Task: estimate the r²SCAN+rVV10 result for CsHf2GeTe2 (P63/mmc, #194).
Answer: magnetic moment 0.00 Bohr magnetons per atom

Task: estimate the r²SCAN+rVV10 result for Ag at an interstitial site in Cd14TiTe16 (P-42m, #111).
Answer: Ag binding energy (one added atom) 0.93 eV, ΔV_rel(Ag_i) -1.1 Å³ and ΔM_tot of the cell on adding one Ag atom 1 μB

Q: What does r²SCAN+rVV10 give for bixbyite yttrium oxide?
A: The atomic volume is 14.8 Å³ per atom.
Measurements on it find a volume of 14.87 Å³/atom (diffraction).

Q: What does DFT-r2SCAN give for the (11-20) surface of Sc2NSe (R-3m, #166) (remark: on (11−20), with the saddle 0.82 eV below the gas)?
A: The kinetic barrier to dissociative adsorption of NH3 gas with the r2SCAN meta-GGA is 0.00 eV.

Q: What does r²SCAN+rVV10 give for AgBi2Te4 (R-3m, #166)?
A: The bulk modulus K is 41 GPa.

Task: estimate the DFT-r2SCAN result for Cu6SbAsS8 (P-42m, #111).
Answer: magnetic moment 0.00 Bohr magnetons per atom

Task: estimate the DFT-r2SCAN result for InPO4 (I41/amd).
Answer: density ρ 5.28 g/cm^3, energy relative to competing phases 38 meV per atom and E_coh 5.07 eV/atom
Experimentally, InPO4 (Cmcm) has a density of 4.9 g/cm³.

Task: estimate the DFT-r2SCAN result for Li7Ag32AuF40 (P4, #75).
Answer: E_form -1.47 eV/atom

Task: estimate the r²SCAN+rVV10 result for RbKHg2F6 (Pmc21, #26).
Answer: E_form -2.20 eV/atom

Q: What does DFT-HSE06 give for OsPt3Sb3As3Te2 (P21, #4)?
A: The calculated E_gap is 0.43 eV.

Task: estimate the BEEF-vdW, on RPBE's structures result for the (111) surface of Co7Al (Fm-3m).
Answer: BEEF-vdW hydrogen adsorption energy E_ads -0.45 eV, ΔE_CO* (BEEF-vdW) -1.57 eV and ΔΔE_ads(H − CO) from DFT with BEEF-vdW 1.12 eV

Q: What does r²SCAN+rVV10 give for NaAgSc2O4 (P-3m1, #164)?
A: The magnetic moment is 0.00 Bohr magnetons per atom.

Task: estimate the DFT-r2SCAN result for Tl2OsO5 (P63/m, #176).
Answer: atomic volume 17.1 Å³ per atom

Q: What does r²SCAN+rVV10 give for Ni2Zn3Sn (Fd-3m, #227)?
A: The bulk modulus K is 125 GPa.

Task: estimate the DFT-HSE06 result for KAg3Ge4Si3S12 (P-43n, #218).
Answer: calculated E_gap 3.29 eV

Q: What does the study of doping limits (r²SCAN, against HSE06's band edges) give for α-bismuth arsenate?
A: The Fermi-level limit for hole doping, measured upward from the top of the valence band is 1.56 eV.

Task: estimate the DFT-HSE06 result for Mg2HfSn2Se8 (P43).
Answer: calculated E_gap 1.50 eV

Q: What does DFT-r2SCAN give for CoTi2S4 (P-3m1, #164)?
A: The max. atomic moment is 1.66 μB, the spontaneous magnetization is 0.10 T, the unsigned degree of spin polarisation at E_F is 95 % and the energy by which FM order is favored over the best competing order is 31 meV per magnetic atom.

Task: estimate the G0W0 with spin-orbit coupling result for ScI4 (P-1, #2).
Answer: calculated E_gap 2.67 eV

Task: estimate the r²SCAN+rVV10 result for Bi2Mo3O12 (P-4).
Answer: magnetic moment 0.00 Bohr magnetons per atom

Task: estimate the r²SCAN+rVV10 result for NiCuBi (Fm-3m, #225).
Answer: shear elastic modulus 38 GPa and Young's modulus E 103 GPa

Task: estimate the DFT-r2SCAN result for PtSn4Te2 (P-3m1, #164).
Answer: atomic volume 28.3 Å³ per atom

Q: What does DFT-r2SCAN give for Mn31OsN32 (Pm-3m, #221)?
A: The density ρ is 6.57 g/cm^3, the energy relative to competing phases is 34 meV per atom, the E_coh is 4.62 eV/atom and the density of states at the Fermi energy is 0.32 per eV per atom.

Q: What does DFT-r2SCAN give for the (112) surface of MgHfPt5 (P4/mmm, #123)?
A: The WF is 4.81 eV.